Computed values

We ran BEEF-vdW on Ga3BP4 (R3m) (uniaxially strained by -2% along [0001]) and found that its volume is 18.4 Å³ per atom.
When MgHf4Zn (P4/mmm) is calculated with DFT-r2SCAN, the calculated band gap is 0.00 eV.
We ran PET-OMAD-S (machine-learned potential) on MgSnN2 (I-42d) and found that its elastic constant C44 is 88.61 GPa, its Poisson's ratio (Hill average) is 0.298, its longitudinal speed of sound in a polycrystal is 6.333 km/s, its transverse speed of sound in a polycrystal is 3.399 km/s and its elastic Debye temperature is 469.4 K.
When LaYTl2Te2S2 (P2/m) is calculated with r²SCAN+SOC (remark: doubtful: the cell and its end members may not have kept one structure), the energy of mixing from LaYTl2S4 and LaYTl2Te4 in the P2/m structure is 76.91 meV/atom.
We ran DFT-r2SCAN on Rh2O3(II)-type Ga2O3 ((100) biaxial strain, ε = -1%) (remark: without LO-TO splitting) and found that its top optical phonon is 753 cm⁻¹. Experiment gives unstrained Ga2O3 (beta (monoclinic), C2/m) a highest zone-centre phonon of 766.2 cm⁻¹ (single crystal, Raman spectroscopy).
When GaAlAs2 (P3m1) is calculated with DFT-r2SCAN, the lattice constant a is 4.000 Å, the lattice constant c is 6.589 Å, the density is 4.485 g/cm³, the mean distance to the nearest neighbour is 2.454 Å, the shortest distance from Ga to its first shell of neighbours is 2.458 Å and the longest distance from Ga to its first shell of neighbours is 2.463 Å.
When MnCoF6 (R-3) is calculated with PBEsol+DMFT (remark: not the ground state), the largest lasting moment of a d shell in the paramagnet is 2.958 μB and the largest instantaneous moment of a d shell is 3.076 μB.
When SrMg2PtGe (I4mm) is calculated with DFT-PBEsol, the volume is 22.1 Å³ per atom.